Simulation summary

Calculations on KNbO3 (Pm-3m) (+2.25% biaxial strain in the (001) plane, other dimensions held) with AM05 yield a calculated min. direct gap of 2.070 eV.

Experimentally, unstrained MgNb2O6 (Pbcn) has an optical gap of 4.2 eV (single crystal, 15 K, optical absorption edge). With DFT (PBEsol), we obtain for magnesium niobate (P42/mnm) (-1% biaxial strain parallel to (001)) a calculated min. direct gap of 2.360 eV.

With MACE-MPA-0 (machine-learned potential), we obtain for Sc2CdS4 (Ama2) a cell volume per atom of 23.0 A^3/atom.

Calculations on tantalum carbide (P3m1) with DFT (PBEsol) yield a density of states N(E) averaged over approximately E_F ± 0.4 eV of 0.420 states/eV per atom.